Calculated properties

Au (space group Fm-3m) by PBEsol -> bulk modulus 177 GPa [lab value: bulk modulus = 180 GPa (fcc)]
Ta₂Ga₃ (space group No. 83) by PBEsol -> bulk modulus 160 GPa
SnO₂ (space group No. 154), in the TiO₂ lattice by MACE-MPA-0 (machine-learned potential) -> bulk modulus 6 GPa [lab value: unstrained SnO2 (P42/mnm): bulk modulus = 203 GPa (polycrystal, ultrasonic)]
LiF (space group No. 225) by PET-OMAD-S (machine-learned potential) -> bulk modulus 86 GPa [lab value: bulk modulus = 67.1 GPa (NaCl structure, 298 K, adiabatic)]
wurtzite GaP (space group No. 186) by MACE-MPA-0 (machine-learned potential) -> bulk modulus 81 GPa [lab value: GaP (F-43m): bulk modulus = 89.3 GPa]
Mn₃AsC (space group No. 221) by MACE-MPA-0 (machine-learned potential) (remark: not the ground state) -> bulk modulus 76 GPa
InGa4AlP6 (space group Cm) by PET-OMat-S (machine-learned potential) -> bulk modulus 72 GPa
Zr₃Sc (space group No. 221) by MACE-MPA-0 (machine-learned potential) -> bulk modulus 72 GPa
Li3P (space group Fm-3m) by r2SCAN+D3(BJ) -> bulk modulus 49 GPa [lab value: Li3P (hexagonal Na3As-type, P63/mmc): bulk modulus = 30 GPa (powder, 300 K, XRD pressure-volume data)]
ordered Nb₀.₅Ta₀.₅C (space group No. 160) by PET-OMAD-S (machine-learned potential) -> bulk modulus 220 GPa
PdPt₃Si₄ (space group No. 38) by MACE-MPA-0 (machine-learned potential) -> bulk modulus 181 GPa
IrCo₃GeSi₃ (space group No. 146) by PET-OMat-S (machine-learned potential) -> bulk modulus 201 GPa
MgZn4O5 (space group R3m) by SevenNet-0 (machine-learned potential) -> bulk modulus 126 GPa
wurtzite ZnTe (space group No. 186) by revPBE -> bulk modulus 40 GPa [lab value: ZnTe (cubic ZnS type, F-43m): bulk modulus = 51 GPa (mean cation polyhedral modulus, equals crystal's by symmetry)]
Ru2Ni2GeSi3 (space group Pm) by PET-OMat-S (machine-learned potential) -> bulk modulus 174 GPa
InGaS₃ (space group No. 155) by LDA -> bulk modulus 92 GPa
ZrNi4Pd (space group F-43m) by SevenNet-l3i5 (machine-learned potential) -> bulk modulus 186 GPa
bcc Mo by PBEsol -> bulk modulus 281 GPa [lab value: bulk modulus = 261 GPa (bcc)]
Al₂PBi (space group No. 160) by PET-OMat-S (machine-learned potential) -> bulk modulus 52 GPa
RuAu₄ (space group No. 166) by SevenNet-0 (machine-learned potential) -> bulk modulus 125 GPa
Cs₃BiSbBr₉ (space group No. 156) by PET-OMAD-S (machine-learned potential) -> bulk modulus 11 GPa
InBP₂ (space group No. 115) by PET-OMAD-S (machine-learned potential) -> bulk modulus 100 GPa
ordered InP₀.₅Sb₀.₅ (space group No. 31) by PET-MAD-S 1.6 (machine-learned potential) -> bulk modulus 52 GPa
Pt (space group Fm-3m) by PET-OMAD-S (machine-learned potential) -> bulk modulus 264 GPa [lab value: bulk modulus = 288.4 GPa (extrapolated to 0 K)]
In₂CO (space group No. 166) by SevenNet-l3i5 (machine-learned potential) -> bulk modulus 105 GPa
CdZnW₂O₈ (space group No. 3) by PET-OMat-S (machine-learned potential) -> bulk modulus 122 GPa
CdTe (space group No. 181) by PBEsol -> bulk modulus 47 GPa [lab value: CdTe (zincblende, F-43m): bulk modulus = 42.4 GPa]
ScInO₃ (space group No. 167) by SevenNet-l3i5 (machine-learned potential) -> bulk modulus 132 GPa
Cd4S3Te (space group P3m1) by PET-MAD-S 1.6 (machine-learned potential) -> bulk modulus 53 GPa
rock-salt GeS (space group Fm-3m) by PBEsol -> bulk modulus 72 GPa [lab value: GeS (alpha-SnS type, Pnma): bulk modulus = 40.7 GPa]
PbSi₇ (space group No. 6) by GFN1-xTB (tight binding) -> bulk modulus 65 GPa
PdRuSi (space group P-62m) by PET-OMat-S (machine-learned potential) -> bulk modulus 201 GPa